Computed values

In the lab, Ga2Se3 (Cc) shows a volume of 24.56 Å³/atom (diffraction). Within LDA, gallium(III) selenide (Ga₂Se₃) (Cm, No. 8) is found to have an atomic volume of 26 Å³ per atom. Within HSE06, AgCuAl (P6̄m2, No. 187) is found to have an elastic stiffness c13 of 48.50 GPa, an elastic stiffness c33 of 211.6 GPa, an elastic stiffness c44 of 31.64 GPa, a ν_VRH of 0.299, a polycrystalline longitudinal elastic wave velocity v_l of 4.807 km/s and a polycrystalline transverse sound velocity of 2.576 km/s.